Simulation summary

According to r2SCAN+SOC, AgInSTe in Cc has a mean atomic volume of 29 Å3/atom.

According to PBEsol, ScPdAg in Fmm2 has a mean atomic volume of 17 Å3/atom.

At the r2SCAN level, CuIrGeS4 in Imma shows a mean atomic volume of 17 Å3/atom.

According to PBEsol+D3(BJ), Sr4ZnO5 in I4/mmm has a mean atomic volume of 15 Å3/atom.

According to HSE06, Heusler MnCo2Si in Fm-3m (-0.5% biaxial strain in the (001) plane) has a mean atomic volume of 11 Å3/atom. Experiment gives unstrained MnCo2Si (Fm-3m) a volume of 11.09 Å³/atom (diffraction).

At the r2SCAN+rVV10 level, ordered VI0.75Br1.25 in Cm (remark: not the ground state) shows a mean atomic volume of 28 Å3/atom.

According to LDA, ordered SnS0.4Se0.4Te0.2 in R3m has a mean atomic volume of 26 Å3/atom.

According to PBEsol, Tl4H2SeSBr2 in Pm has a mean atomic volume of 26 Å3/atom.